* TiCd (P4/nmm): MACE-MPA-0 (machine-learned potential) volume 19 Å³/atom; vs experimental value: volume 18.88 Å³/atom (diffraction)
* IrNiGe (P63/mmc): GGA-PBE volume 14 Å³/atom
* TaVS5 (Amm2): GGA-PBEsol volume 23 Å³/atom
* VWSi2 (Pmm2), ε_biax = +2.4% in the (010) plane: GGA-PBE volume 14 Å³/atom